Calculations on ordered Pb₂Hf₀.₅Zr₀.₅SnO₆ (Amm2) with HSE06@PBE yield a calculated band gap of 3.4 eV.
When LaSe (Fm-3m) is measured, the bulk modulus is 74 GPa (powder, synchrotron X-ray diffraction in a diamond anvil cell). With PBEsol, we obtain for rock-salt LaSe (Fm3̄m) a bulk modulus of 78 GPa.